Calculated properties

PET-OMAD-S+D3(BJ) (machine-learned potential) gives Al2 In1 P3 in #44 a V/N of 21.4 Å³ per atom. GGA-PBE gives Ge2 Si1 Sn1 in #122 a V/N of 25.5 Å³ per atom. GGA-PBEsol gives C3 Ge1 Si8 in #6 a V/N of 15.1 Å³ per atom. EAM (force field) gives Al5 Au1 Cu4 in #8 (remark: doubtful: it relaxed to a cell whose proportions differ from the given one's by over 8%) a V/N of 15.9 Å³ per atom. GGA-PBEsol predicts that Co1 Ni1 Si4 in #166 has a V/N of 12.6 Å³ per atom. PET-OMAD-S (machine-learned potential) predicts that zinc-blende SnGe has a V/N of 28.5 Å³ per atom. GGA-PBEsol predicts that Nb1 S4 V1 in #65 has a V/N of 18.2 Å³ per atom. GGA-PBE gives Al2 Cu1 Ni1 in #123 a V/N of 12.7 Å³ per atom. TPSS gives Al4 Ga1 In1 N6 in #6 a V/N of 11.5 Å³ per atom. PET-MAD-S 1.6 (machine-learned potential) predicts that C1 Hf5 N5 Zr1 in #8 has a V/N of 11.9 Å³ per atom. SevenNet-l3i5 (machine-learned potential) gives MnP-type PdGe in #62 a V/N of 16.7 Å³ per atom. When PdGe (Pnma) is measured, the volume is 15.75 Å³/atom (diffraction). GGA-PBEsol predicts that tetragonal GeO2 has a V/N of 9.4 Å³ per atom. When it is measured, the volume is 9.21 Å³/atom (diffraction). AM05 gives Bi4 I4 S1 Se3 in #6 (remark: doubtful: it relaxed to a cell whose proportions differ from the given one's by over 8%) a V/N of 35.6 Å³ per atom. GGA-PBE gives PdBiSb in P-1 a V/N of 24.9 Å³ per atom. TPSS gives YB2C2 in P4/mbm a V/N of 10.2 Å³ per atom. PET-OMat-S (machine-learned potential) gives Co4 Ge1 Si1 in #26 a V/N of 11.1 Å³ per atom. PET-MAD-S 1.6 (machine-learned potential) predicts that Ga3Al2P5 in R3m has a V/N of 20.4 Å³ per atom. GGA-PBEsol predicts that Nb1 O8 Ta1 Y2 in #3 has a V/N of 12.1 Å³ per atom. SCAN gives rock-salt NaCl a V/N of 22.1 Å³ per atom. When it is measured, the volume is 22.43 Å³/atom (diffraction). MACE-MPA-0 (machine-learned potential) gives Cd1 Se3 Zn2 in #44 a V/N of 25.7 Å³ per atom. GGA-PBEsol gives B1 ZrN a V/N of 11.8 Å³ per atom. When ZrN (Fm-3m) is measured, the volume is 11.99 Å³/atom (diffraction). MACE-MPA-0 (machine-learned potential) predicts that B2 CoGa has a V/N of 12.0 Å³ per atom. Experiment gives it a volume of 11.92 Å³/atom (diffraction). GGA-PBE predicts that Ge6 Hf2 Ni7 Zr2 in #69 has a V/N of 14.7 Å³ per atom. MACE-MPA-0 (machine-learned potential) predicts that Hg2 Mg3 Se6 Zn1 in #1 has a V/N of 27.8 Å³ per atom.